DFT results

Calculations on Cu₃V (space group Pm3̄m, No. 221) with EV93 yield a total magnetic moment per atom of 0.78 μ_B/atom.

With r²SCAN, we obtain for K₄SeSO₆ (space group P3m1, No. 156) (-3% biaxial strain in the (0001) plane) (remark: without LO-TO splitting) a maximum zone-center phonon frequency (no LO-TO splitting) of 975 1/cm.

With PBEsol, we obtain for CaRb₂ClI₃ (space group Immm, No. 71) a compression modulus of 15 GPa.

With HSE06, we obtain for Cu₂TeS (space group Cmc2₁, No. 36) (remark: without LO-TO splitting) a maximum zone-center phonon frequency (no LO-TO splitting) of 325 1/cm.

With r²SCAN, we obtain for SnAuPd₄ (space group C2/m, No. 12) (+1.5% uniaxial strain along [001], other dimensions held) (remark: without LO-TO splitting) a maximum zone-center phonon frequency (no LO-TO splitting) of 190 1/cm.

With r²SCAN, we obtain for Zr₂C (space group P3̄1m, No. 162) a formation energy per atom of -0.65 eV/atom.

With LDA, we obtain for PtSnZr₂Se₄Te₄ (space group Cm, No. 8) (remark: doubtful: it includes the strain energy of another functional's geometry) a formation energy per atom of -0.66 eV/atom.

Calculations on ZrHfS₃Te (space group Cm, No. 8) (-1.5% biaxial strain in the (100) plane) with LDA yield a D(E) averaged from about 0.2 eV below to about 0.2 eV above E_F of 0.145 states/eV per atom.

Calculations on LaCuGa2Al4 (space group P4/mmm) (on the lattice of LaAuGa2Al4) with HSE06 yield a theoretical bandgap energy of 0.00 eV.

With SevenNet-0+D3(BJ) (machine-learned potential), we obtain for In₂NP (space group P3m1, No. 156) (+1.5% biaxial strain in the (0001) plane, other dimensions held) a lowest optical-branch frequency at the BZ center (negative for an imaginary mode) of 28.19 1/cm.

Calculations on SnAuMn₃Mg (space group R3m, No. 160) with HSE06 (remark: not the ground state; doubtful: the cell and its end members may not have kept one structure) yield a ΔH_mix relative to MgMn₄Sn (F4̄3m) and MgAu₄Sn (F4̄3m) of 120.8 meV per atom.

With r²SCAN, we obtain for RhNi₃Ta₂ (space group R3̄m, No. 166) (remark: doubtful: the average over energy may be far from the value at the Fermi level itself, and can even change the other way) a D(E) averaged from about 0.2 eV below to about 0.2 eV above E_F of 1.127 states/eV per atom.

With r²SCAN, we obtain for LiMgSeCl (space group R3m) an electron band mass of 0.31 m0.

Calculations on LuFrTe₂ (space group P6₃/mmc, No. 194) with PBEsol yield a lowest optical-branch frequency at the BZ center (negative for an imaginary mode) of 25.68 1/cm.

Experiment gives MgTe (P63mc) a volume of 33.00 Å³/atom (diffraction). Calculations on zinc-blende MgTe with LAK yield an average volume per atom of 34.6 Å^3/atom.

With r²SCAN, we obtain for Hg₃MgS₂Te₂ (space group Amm2, No. 38) a formation energy per atom of -0.45 eV/atom.

With r²SCAN, we obtain for Cs₃Fr₃H₂F₄ (space group C2/m, No. 12) a volumetric mass density of 5.347 g/cm^3, a mean nearest-neighbour (NN) spacing of 3.067 Å, an a-axis length of 22.82 Å, a unit-cell parameter b of 4.371 Å, a c of 7.563 Å and an angle β between the conventional lattice vectors a and c of 109.3 °.

With HSE12, we obtain for Pd₂CaAsP₃ (space group Imm2, No. 44) (+2.4% biaxial strain in the (001) plane) a theoretical bandgap energy of 0.00 eV.

With HISS+SOC, we obtain for ZrHf₃Se₅Te₃ (space group P3m1, No. 156) a D(E) averaged from about 0.4 eV below to about 0.4 eV above E_F of 0.148 states/eV per atom.

With HISS+SOC, we obtain for Ag₄NaCl₅ (space group I4/mmm, No. 139) (remark: without LO-TO splitting) a maximum zone-center phonon frequency (no LO-TO splitting) of 199 1/cm.

With r²SCAN0, we obtain for CaGeTe₂ (space group R3̄m, No. 166) (at 1 GPa) a theoretical smallest direct gap of 2.803 eV.

Calculations on Ag₃K₃Sb₂ (space group R3̄m, No. 166) with PBEsol yield a hole effective mass (harmonic mean over directions) of 0.520 m0, an arithmetic mean of the Voigt and Reuss shear moduli of 11.11 GPa, an E_Hill of 28.58 GPa, a C11 of 40.05 GPa and a C12 of 12.94 GPa.

Calculations on Mg2ZnCdPt2O8 (space group Imm2) (-1% uniaxial strain along [010]) with DD-RSH-CAM yield a theoretical smallest direct gap of 3.998 eV.

Calculations on YRb₃Cl₆ (space group R3̄, No. 148) with PET-MAD-S 1.6 (machine-learned potential) yield a C44 of 4.67 GPa, a Voigt-Reuss-Hill Poisson ratio ν_VRH of 0.351, a polycrystalline longitudinal sound velocity of 2.771 km/s, a S-wave velocity of the polycrystalline material of 1.328 km/s and a Debye temperature from elastic wave velocities of 135.1 K.

Calculations on Pd₇Ti (space group I4/mmm, No. 139) (+2.4% biaxial strain in the (100) plane, other dimensions held) with PET-OMAD-S (machine-learned potential) yield an E_strain of 19.77 meV per atom and an average in-plane stress (σ_xx + σ_yy)/2 (tensile > 0) of 8.437 GPa.

Calculations on NaLa2TaS3O3 (space group Pc) with r²SCAN yield a relative permittivity ε_r (electronic contribution, averaged over directions) of 5.316 and a polarization-averaged long-wavelength refractive index of 2.306.

Calculations on Al₃LuO₆ (space group R3, No. 146) with mBEEF yield a formation energy per atom of -3.37 eV/atom.

With HSE06, we obtain for AlInCuLiS₄ (space group I4̄, No. 82) a formation energy per atom of -1.03 eV/atom.

Calculations on CuPtSn8 (space group C222) with PET-MAD-S 1.6 (machine-learned potential) yield a Debye temperature from elastic wave velocities of 179.5 K.

With PBEsol, we obtain for WZr₄ (space group I4/m, No. 87) a D(E) averaged from about 0.2 eV below to about 0.2 eV above E_F of 1.227 states/eV per atom, an arithmetic mean of the Voigt and Reuss shear moduli of 41.64 GPa, an E_Hill of 110.5 GPa, a C11 of 154.9 GPa, a C12 of 79.73 GPa and a C13 of 73.77 GPa.

With r²SCAN, we obtain for Cu₄SrSb₂ (space group R3̄m, No. 166) an average volume per atom of 19.4 Å^3/atom.

Calculations on Sn₂Ge₄SeTe₅ (space group P3m1, No. 156) with PET-MAD-S 1.6 (machine-learned potential) yield a lowest optical-branch frequency at the BZ center (negative for an imaginary mode) of 28.19 1/cm.